Within HSE06+D3, tetragonal Ba₄Ga₄SnSe₁₂ in P4̄2₁c, No. 114 is found to have a volume of 27.7 Å^3/atom. Experimentally, it has a volume of 28.69 Å³/atom (153 K, diffraction).
cubic Rb₂TeI₆ in Fm3̄m, No. 225 was studied in B3LYP, where its volume equals 50.3 Å^3/atom.
Within HSE06+D3, monoclinic Cu₂GeS₃ in Cc, No. 9 is found to have a volume of 17.8 Å^3/atom.
monoclinic SbTeI in C2/m, No. 12 was studied in DFT (PBE), where its volume equals 39.8 Å^3/atom. Measurements on it find a volume of 34.63 Å³/atom (diffraction).
Within PBE0, monoclinic PbCrO₄ in P2₁/c, No. 14 is found to have a volume of 15.1 Å^3/atom. As measured, PbCrO4 (P21/c) has a volume of 14.67 Å³/atom (diffraction).
Within MS2, orthorhombic ordered GaSn₀.₅Ge₀.₅S₃ in Fdd2, No. 43 is found to have a volume of 24.3 Å^3/atom. As measured, it has a volume of 23.79 Å³/atom (298 K, diffraction).
Within RPBE, triclinic AgBiP₂S₆ in P1̄, No. 2 (remark: it relaxed far from the starting structure) is found to have a volume of 32.2 Å^3/atom. When AgBiP2S6 (P-1) is measured, the volume is 21.67 Å³/atom (293 K, diffraction).
Within r2SCAN-L, Tl2TeI6 in P21/c is found to have a volume of 42.5 Å^3/atom. Experimentally, it has a volume of 40.12 Å³/atom (diffraction).
D023 ZrAl₃ in I4/mmm, No. 139 was studied in r2SCAN+D3, where its volume equals 16.9 Å^3/atom. In experiments on ZrAl3 (I4/mmm), the volume is 17.28 Å³/atom (diffraction).
cubic LaB₆ in Pm3̄m, No. 221 was studied in optB88-vdW, where its volume equals 10.2 Å^3/atom. Measurements on it find a volume of 10.26 Å³/atom (diffraction).
tetragonal OsAl₂ in I4/mmm, No. 139 was studied in rVV10, where its volume equals 14.3 Å^3/atom.
AlB2-type TaB₂ in P6/mmm, No. 191 was studied in PBE0, where its volume equals 9.1 Å^3/atom. Experiment gives TaB2 (P6/mmm) a volume of 8.81 Å³/atom (diffraction).
Within AM05, C14 HfMn₂ is found to have a volume of 13.4 Å^3/atom. Experiment gives it a volume of 14.79 Å³/atom (diffraction).
cotunnite-type SnCl₂ was studied in DFT (PBEsol), where its volume equals 25.6 Å^3/atom. Experimentally, it has a volume of 26.49 Å³/atom (diffraction).
Within revTPSS, B2 TiOs is found to have a volume of 14.4 Å^3/atom. Experiment gives it a volume of 14.47 Å³/atom (diffraction).
Within optB86b-vdW, monoclinic Ga₄SnS₇ in Pc, No. 7 is found to have a volume of 23.1 Å^3/atom. In the lab, it shows a volume of 22.91 Å³/atom (293 K, diffraction).